Computed values

When Hf8AlPb3 (P422, #89) is calculated with GGA-PBEsol, the volume is 22.0 Å³/atom.
When HgMg3Te4 (Amm2, #38) (+2% [001] uniaxial strain, lateral dimensions fixed) is calculated with HSE, the calculated band gap is 1.64 eV.
When C15 NbCr2 (Fd-3m) (-1.2% uniaxial strain along [110]) is calculated with PET-OMat-S (machine-learned potential), the volume is 14.0 Å³/atom. As measured, unstrained NbCr2 (Fd-3m) has a volume of 14.13 Å³/atom (diffraction).
We ran HSE on BaCaPd4Zn4 (Cmmm, #65) and found that its calculated band gap is 0.00 eV.
We ran r²SCAN-L on SrScIr4 (F-43m, #216) (same cell size and shape as SrYIr4) and found that its calculated band gap is 0.00 eV.
When VAu4 (I4/m) is calculated with MACE-MPA-0 (machine-learned potential) (remark: not the ground state), the formation energy is 0.02 eV/atom.
When Sr2Sb2O2S3 (C2/m, #12) ((001) biaxial strain, ε∥ = +2.4%, ε⊥ = 0) is calculated with r²SCAN, the energy relative to the unstrained cell is 9.302 meV/atom and the mean in-plane stress, positive in tension is 2.622 GPa.
We ran r²SCAN on Hf4Zr (I4/m, #87) and found that its resistivity times mean free path, ρλ (along c) is 9.887 10⁻¹⁶ Ω m².
We ran PET-MAD-S 1.6 (machine-learned potential) on W2Mo2GeSi7 (P4mm, #99) and found that its bulk modulus is 192 GPa.
We ran DFT-LDA on Hf2NiAu (P4mm, #99) (same cell size and shape as Ti2NiAu) and found that its density of states within about 0.2 eV of the Fermi level is 0.525 states/eV per atom and its mean Fermi velocity is 4.378 10⁵ m/s.
When Ba4Nb2O9 (P63/m, #176) is calculated with DFT-LDA (remark: doubtful: it includes the strain energy of another functional's geometry), the formation energy is -3.21 eV/atom.
We ran PET-OMAD-S (machine-learned potential) on HfZr2GeC4 (P3m1, #156) and found that its shear modulus (Hill average) is 41.85 GPa, its Young's modulus (Hill average) is 114.8 GPa, its elastic constant C11 is 213.3 GPa, its elastic constant C12 is 121.6 GPa, its elastic constant C13 is 109.5 GPa and its elastic constant C33 is 227.3 GPa.
When Mo3Ru2Ni (P-6m2, #187) is calculated with HSE, the volume is 13.9 Å³/atom.
We ran r²SCAN+D4 on Ba4P2ClBr (P2/m, #10) and found that its formation energy is -1.95 eV/atom.
We ran optB88-vdW on Mo8CrW (P-1, #2) (remark: doubtful: it includes the strain energy of another functional's geometry) and found that its formation energy is 0.03 eV/atom.
When BaSF (C2/m) is calculated with HSE, the lattice constant a is 6.113 Å, the lattice constant b is 6.213 Å, the lattice constant c is 7.448 Å, the density is 4.545 g/cm³, the mean distance to the nearest neighbour is 2.465 Å and the β of the conventional cell is 103.3 °. As measured, it has a = 6.101 Å (single crystal, 293 K, single-crystal X-ray diffraction, on the paper's own axes).